DFT results

With r²SCAN+SOC, we obtain for ordered Ba0.5Sr1.5Zn (110) in P4mm (5.5 Å film) a WF of 2.6 eV. With PBEsol, we obtain for Pt3Pd2 in I4/mmm an elastic tensor component C33 of 312.2 GPa, an elastic tensor component C44 of 81.67 GPa, a Poisson's ratio νH in the Hill approximation of 0.380, a polycrystalline longitudinal sound velocity of 4.385 km s⁻¹, a speed of sound (shear waves, polycrystal) of 1.929 km s⁻¹ and a Debye temperature from elastic constants of 264.1 K. Calculations on a neutral N interstitial in HfZrAsP in R3m (28-atom cell, from the pure elements) with PBEsol (remark: doubtful: two programs disagree under PBEsol) yield an E_f of 0.6 eV. With HSE06, we obtain for SnGeBi2Se5 (010) in Cm (5.8 Å film) a surface energy per unit area of 0.1 J/m^2. With HISS, we obtain for a sheet of 14H-PbI2 in P3m1 (2 layers) a VBM depth below vacuum of 7.1 eV. In the lab, NiSi (Pnma) shows a volume of 12.10 Å³/atom (diffraction). With r²SCAN+rVV10, we obtain for NiSi in Pmmn a volume per atom of 11 Å^3/atom. Calculations on a neutral Nb vacancy in NbMn4In in F-43m (24-atom cell) with PBEsol yield a N(E) within ~0.4 eV of EF of 1.326 states/eV per atom, a spin polarization P close to the Fermi level of 28.59 %, a total spin moment per cell of 10.11 μB and a max. atomic spin moment ms of 0.722 μB. With PBEsol, we obtain for the (11-20) surface of SnGe4S4Te in R3m (5.8 Å film) a mean nearest-neighbour (NN) spacing of 2.428 Å, a film thickness measured between the outermost atomic centers of 4.279 Å and a minimum distance between any two atoms of 2.203 Å. With r2SCAN, we obtain for a neutral zirconium-on-hafnium antisite (8-fold site) in Hf2TiZrO8 in I-4 (48-atom cell, from the pure elements) (remark: doubtful) an E_f of 0.1 eV. Calculations on a thin film exposing the (001) face of ErTiGe (about 8 Å thick) with PBEsol yield a WF of 2.9 eV. With HSE12s, we obtain for a thin film exposing the (10-10) face of Fe2Ge (about 11 Å thick, with Ni for the outermost Fe) a N(E) within ~0.2 eV of EF of 0.234 states/eV per atom, a spin polarization P close to the Fermi level of 2.42 % and a max. atomic spin moment ms of 3.253 μB. Calculations on the (10-10) surface of Hf2N in P-3m1 (16.7 Å film) with r²SCAN+SOC yield a WF of 3.7 eV.